CaF2 (calcium fluoride) (Fm-3m), +2% uniaxial strain along [001] by GGA-PBEsol (remark: without LO-TO splitting) → top zone-centre optical mode 322 cm^-1; vs measured: unstrained CaF2 (fluorite, Fm-3m): highest zone-centre phonon = 320 cm⁻¹ (Raman spectroscopy)
Y2PbSnO6 (R32) by optB88-vdW (remark: without LO-TO splitting) → top zone-centre optical mode 642 cm^-1